Computed values

Task: estimate the vdW-DF result for monoclinic S3Se5Ti3W (#6).
Answer: E_f -1.07 eV atom⁻¹

Q: What does LDA give for tetragonal BiCaK (#129)?
A: The calculated smallest direct gap is 1.142 eV.

Q: What does PBEsol give for tetragonal BiLuPt (#131)?
A: The cell volume per atom is 24.6 A^3/atom.

Q: What does PBE give for face-centered cubic Hg (Fm-3m) (remark: doubtful)?
A: The nearest-neighbor distance averaged over all atoms is 3.528 Å, the cell parameter a is 4.989 Å and the shortest Hg–X distance (X any atom) is 3.528 Å.

Task: estimate the MACE-MPA-0+D3(BJ) (machine-learned potential) result for trigonal CdMg3Se6Zn2 (#156).
Answer: cell volume per atom 25.4 A^3/atom

Q: What does r2SCAN give for orthorhombic B4MnMo (#47)?
A: The density of electronic states g(E) within roughly 0.4 eV on either side of the Fermi level is 0.381 states/eV per atom and the maximum site-projected spin moment is 2.978 Bohr magnetons.

Q: What does PBE give for tetragonal Au3Ni5 (#139)?
A: The E_f is 0.12 eV atom⁻¹.

Task: estimate the HSE06 result for monoclinic GeHfO6Si (#3).
Answer: calculated energy band gap 5.97 eV

Task: estimate the PBEsol result for tetragonal MoO12W3 (#99) (at 12 GPa) (remark: doubtful).
Answer: nearest-neighbor distance averaged over all atoms 1.797 Å and distance from molybdenum to the closest atom in its first coordination shell 1.700 Å

Task: estimate the PBEsol result for In2Ga3AlP6 (P3m1) (remark: doubtful).
Answer: E_f -0.33 eV atom⁻¹

Task: estimate the LDA result for 2H-Ag.
Answer: density of electronic states g(E) within roughly 0.2 eV on either side of the Fermi level 0.276 states/eV per atom and mean magnitude of the group velocity on the Fermi surface 13.39 10⁵ m/s

Q: What does r2SCAN give for NaLaZr2O6 (P4/mmm)?
A: The E_f is -3.43 eV atom⁻¹.

Task: estimate the PBE result for trigonal CNb2 (#164).
Answer: cell volume per atom 14.1 A^3/atom

Task: estimate the PBEsol result for monoclinic Cu5In3O4 (#8).
Answer: cell volume per atom 15.5 A^3/atom

Q: What does PBEsol give for rhombohedral LaO6Y3 (#146)?
A: The directional harmonic mean hole mass ⟨1/mh*⟩⁻¹ is 1.769 m₀.

Task: estimate the PBEsol result for orthorhombic CGe3HfSi3 (#25).
Answer: cell volume per atom 19.5 A^3/atom

Task: estimate the MACE-MPA-0+D3(BJ) (machine-learned potential) result for tetragonal Ca2GaN4Ta (#99).
Answer: min. optical phonon freq. at Γ (imag. as negative) 83.99 1/cm

Q: What does r2SCAN give for monoclinic GeNi4Si3 (#6) (at 16 GPa) (remark: doubtful)?
A: The total density of states (TDOS) at EF is 0.216 states/eV per atom.

Q: What does r2SCAN give for hexagonal AsCoCr (#189) (remark: not the ground state)?
A: The magnetic moment is 1.30 μ_B/atom.

Q: What does LDA give for monoclinic Ga8SSe7 (#8) (remark: doubtful: it includes the strain energy of another functional's geometry)?
A: The E_f is -0.56 eV atom⁻¹.

Task: estimate the MACE-MPA-0 (machine-learned potential) result for orthorhombic MoV3W4Zr2 (#35) (+2% uniaxial strain along [010]).
Answer: cell volume per atom 16.6 A^3/atom

Task: estimate the PBEsol result for orthorhombic AlNbO4 (#30) (-0.75% biaxial strain in the (100) plane).
Answer: calculated smallest direct gap 3.360 eV

Q: What does LDA give for cubic BaO6SrZr2 (#225)?
A: The cell volume per atom is 14.0 A^3/atom.

Task: estimate the PBEsol result for hexagonal Ag2O (-1% uniaxial strain along [11-20]).
Answer: cell volume per atom 13.8 A^3/atom
When unstrained Ag2O (Pn-3m) is measured, the volume is 17.98 Å³/atom (diffraction).